Simulation summary

Crystal, Space group, System, Theory, Result, lab value
Li3W2O7, Cmc21, -, r²SCAN+rVV10, G 73 GPa; Young's modulus E 177 GPa, -
tetragonal CsGaTe₂, "I4/mcm, No. 140", -, "Meep, on r²SCAN+rVV10 with the gap of HSE06", wire-grid polarisation extinction ratio for 248 nm light 42.4 dB; optical transmission through the wire-grid polarizer (WGP) at 248 nm 38 %, -
rhombohedral Be₇Al₂SiB₂O₁₅, "R3m, No. 160", "temperature: 300, grain: 20", "Boltzmann equation in PET-MAD, on a structure that the potential relaxed and DFT didn't", direction-averaged κ_L for 20 nm grains at room temperature from the phonon BTE with an MLIP 6.33 W m⁻¹ K⁻¹, -
trigonal BiHgSe, "P3̄m1, No. 164", -, r²SCAN+rVV10, incompressibility 25 GPa, -
trigonal Hf₂Pt₄InSn, "P3̄m1, No. 164", -, "Meep, on r²SCAN", image contrast of the mask's dense lines 95.0 %; two-pitch best-focus delta of the mask 6.6 nm, -
orthorhombic Sc₄BiS₂, "Cmcm, No. 63", -, "the Boltzmann equation for a metal (on r²SCAN's electron-phonon coupling, with PBEsol's spin-orbit correction)", "electron MFP at room temperature (r²SCAN, incl. SOC correction if any) 4.9 nm; phonon-limited electrical resistivity at room temperature 77.89 μΩ cm; 300 K resistivity of 8-nm-wide square nanowires from r2SCAN, corrected for spin-orbit interaction where applicable 77.5 μΩ cm; electron Drude lifetime τ_D at room temperature from r2SCAN, with spin–orbit correction if any 14.7 fs; resistivity anisotropy ρ_max/ρ_min (r2SCAN, with any spin-orbit correction) 1.86; r2SCAN electron-phonon resistivity at room temperature in the lowest-resistivity direction, including any SOC correction 58.97 μΩ cm", -
tetragonal CdIn, "I4₁/a, No. 88", -, "r²SCAN, for the best-conducting or the mean polarisation", first plasmon energy E_p (best-conducting or mean polarisation) 9.67 eV, -
rhombohedral Bi₃Se₄, "R3̄m, No. 166", -, r²SCAN+rVV10, volume 29.1 A^3/atom, volume 29.67 Å³/atom (diffraction)